Calculated properties

vanadium(III) oxide chloride (Pmmn), cell and atomic positions from r²SCAN+U+rVV10 by CAM-B3LYP => theoretical band gap 6.54 eV; vs experiment: band gap 2.0 eV (orthorhombic layered oxyhalide (FeOCl type), optical absorption)
Tl2BiP2S7 (C2/c) by B3LYP (remark: it relaxed far from the starting structure) => theoretical band gap 3.42 eV
Ba3Bi2TeO9 (P-3c1), on the r2SCAN structure by HISS => theoretical band gap 3.53 eV
Pb₂Nb₂O₁₅Se₄ (C2/c), single point on the r2SCAN geometry by G0W0 from r2SCAN => theoretical band gap 4.62 eV; vs experiment: Pb2Nb2O15Se4 (monoclinic): band gap 3.15 eV
Aurivillius-phase strontium bismuth niobium oxide (Cmc2₁), single point on the r2SCAN geometry by r2SCAN0 => theoretical band gap 4.65 eV; vs experiment: band gap 3.43 eV (orthorhombic)
zinc-blende CuCl (F-43m), on the r2SCAN structure by B3LYP => theoretical band gap 2.71 eV; vs experiment: band gap 3.31 eV
cubic boron monoarsenide (F4̄3m), single point on the r2SCAN geometry by B3LYP => theoretical band gap 2.47 eV; vs experiment: band gap 1.83 eV (zincblende, single crystal, UV-Vis transmission)
yttrium scandium aluminium garnet (Ia3̄d), single point on the r2SCAN geometry by r2SCAN0 => theoretical band gap 7.23 eV; vs experiment: band gap 6.0 eV (garnet, 298 K)
alpha-hexaboron monoxide by PBE0 => theoretical band gap 3.55 eV
Tl₂TeI₆ (P2₁/c), geometry optimized at the r²SCAN+rVV10 level by HISS => theoretical band gap 2.24 eV; vs experiment: optical gap 1.47 eV (optical)
Cu₄KAsS₄ (P2₁), single point on the r2SCAN geometry by PBE0 => theoretical band gap 2.94 eV
Pb₃B₃O₁₀N (Pnma) by r2SCAN+rVV10, corrected for spin-orbit coupling => theoretical band gap 3.36 eV
cristobalite-type boron orthophosphate (I4̄) by optB88-vdW => theoretical band gap 7.36 eV
PbVO₅SeF (Pbca), single point on the r2SCAN geometry by CAM-B3LYP => theoretical band gap 7.09 eV; vs experiment: PbVO5SeF (orthorhombic): band gap 2.69 eV
zinc-blende cadmium(II) telluride, geometry optimized at the r²SCAN+rVV10 level by HSE06 hybrid DFT => theoretical band gap 1.54 eV; vs experiment: band gap 1.44 eV (β, 300 K)
BaNaP₃O₉ (P2₁2₁2₁), single point on the r2SCAN geometry by CAM-B3LYP => theoretical band gap 10.65 eV
thallium vanadium sulfide (I4̄3m) by AM05 => theoretical band gap 1.94 eV; vs experiment: band gap 1.76 eV (cubic, photoconductivity)
filled skutterudite Ru₄CeSb₁₂ by r2SCANh => theoretical band gap 0.00 eV; vs experiment: optical gap 0.05 eV (charge hybridization gap, metallic conduction, low temperature, optical conductivity)
K2EuGeSe5 (P21/c) by PBE0 => theoretical band gap 2.58 eV; vs experiment: band gap 1.84 eV (monoclinic)
inverse spinel NiFe2O4 (Imma) by revPBE+D3 (remark: D3 may have made this false) => theoretical band gap 0.00 eV
delta-CsPbI3 (Pnma), on the r2SCAN+rVV10 structure by r2SCAN with spin-orbit coupling => theoretical band gap 2.16 eV
monoclinic zinc tungsten oxide, single point on the r2SCAN geometry by G0W0 from HSE06 => theoretical band gap 4.86 eV
stannite CCoTS, single point on the r2SCAN geometry by PBE0 => theoretical band gap 2.20 eV
boron subphosphide (R3̄m), single point on the r2SCAN geometry by QSGW with the vertex => theoretical band gap 3.47 eV; vs experiment: band gap 3.4 eV (rhombohedral, 298 K, indirect)
RbSb (P2₁2₁2₁), geometry optimized at the r²SCAN+rVV10 level by evGW0 => theoretical band gap 1.56 eV; vs experiment: band gap 0.88 eV
LBO (LiB3O5) (Pna21) by HSE06 hybrid DFT => theoretical band gap 8.32 eV; vs experiment: band gap 7.75 eV (298 K, direct)
Hg₃AsS₄Br (P6₃mc), single point on the r2SCAN geometry by QSGW with the vertex => theoretical band gap 2.83 eV; vs experiment: optical gap 2.43 eV (taken as an indirect gap, at room temperature, from a Tauc plot of absorption, on a single crystal)
Fe₂BaSe₃ (Pnma) by HSE06 hybrid DFT => theoretical band gap 1.97 eV; vs experiment: band gap 0.25 eV (single crystal, 300 K, optical conductivity onset from reflectivity)
orthorhombic BaBr2 (Pnma) by optB88-vdW => theoretical band gap 4.21 eV
InNd₄SbS₉ (P4₃2₁2), single point on the r2SCAN geometry by G0W0 from r2SCAN (remark: 4f levels left out) => theoretical band gap 3.55 eV; vs experiment: InNd4SbS9 (tetragonal): band gap 2.12 eV
fangite (Tl₃AsS₄), geometry optimized at the r²SCAN+rVV10 level by G0W0 from r2SCAN => theoretical band gap 2.59 eV; vs experiment: band gap 1.8 eV
zinc-blende gallium(III) nitride (F4̄3m) by DFT (PBEsol) => theoretical band gap 1.70 eV; vs experiment: band gap 3.23 eV (cubic, 300 K)